With r2SCAN meta-GGA, we obtain for YNbCoAu in Amm2, orthorhombic (at 12 GPa) an average DOS within approximately ±0.2 eV of the Fermi level of 0.461 states/eV per atom and a ⟨vF⟩ of 3.789 10⁵ m/s.
Calculations on epsilon-FeSi (at 2 GPa) with GW (G0W0@PBE) (remark: doubtful: the step to a band edge, which was taken from another method's bands, may not hold here) yield a calculated electronic band gap of 0.19 eV. Experimentally, FeSi (cubic, P213) at ambient pressure has a band gap of 0.06 eV (approximate, below 100 K; gap closes at higher temperature).
Calculations on tetragonal ZrO2 with DFT-LDA yield a minimum optical phonon frequency ω_min at the Γ point (imaginary modes negative) of 144.9 cm^-1, a ⟨ε∞⟩ of 5.612, a directionally averaged long-wavelength refractive index of 2.369 and a birefringence (ne − no) of -0.108. In the lab, it shows an electronic permittivity of 4.9 (tetragonal, orientation average). In the lab, ZrO2 (baddeleyite, P21/c) shows a size of the birefringence of 0.07 (greatest minus least index). In the lab, ZrO2 (tetragonal, P42/nmc) shows a refractive index of 2.05 (film, visible region, approximate).
Calculations on CV2 in P-3m1, trigonal (+2.25% biaxial strain in the (0001) plane) with DFT (PBE) yield a volume per atom of 11.3 Å³ per atom. Experimentally, unstrained CV2 (Pbcn) has a volume of 10.99 Å³/atom (diffraction).
Calculations on SrAl2HfO6 in R32 (at 8 GPa) with DFT (PBEsol) yield a me* of 0.71 m_0.
With PBE+D3(BJ), we obtain for MoSSe in P-6m2, hexagonal (+2% biaxial strain in the (0001) plane, other dimensions held) (remark: without LO-TO splitting) a maximum zone-center phonon frequency (no LO-TO splitting) of 444 cm^-1. Measurements on MoSSe (Janus 2H-type monolayer, P3m1) find a highest zone-centre phonon of 441 cm⁻¹ (monolayer, 298 K, Raman).
Calculations on PtNi4CuAl6 in Pm, monoclinic with r2SCAN meta-GGA (remark: doubtful: it includes the strain energy of another functional's geometry) yield an E_f of -0.68 eV per atom.
Calculations on Ni9Ga3C in P4/mmm, tetragonal (+1.5% biaxial strain in the (001) plane) with DFT (PBE) yield an energy difference ΔE with respect to the unstrained lattice of 2.850 meV/atom and a direction-averaged in-plane stress σip (positive for tension) of 2.861 GPa.
With DFT (PBE), we obtain for ordered Sc0.5Ga0.5N in P3m1, trigonal a calculated electronic band gap of 2.05 eV.
With HSE06@PBE, we obtain for CdSnO3 in Cm (+1% biaxial strain in the (100) plane) a calculated electronic band gap of 1.78 eV. In the lab, unstrained CdSnO3 (Pnma) shows a band gap of 3.0 eV (powder).
With r²SCAN+rVV10, we obtain for ordered W0.5Mo0.5O2 in P-421m, tetragonal an average DOS within approximately ±0.4 eV of the Fermi level of 0.256 states/eV per atom.
Calculations on Zn2TiGeO6 in R3, rhombohedral with DFT (PBEsol) yield a directionally averaged hole effective mass (harmonic mean) of 3.087 m_0.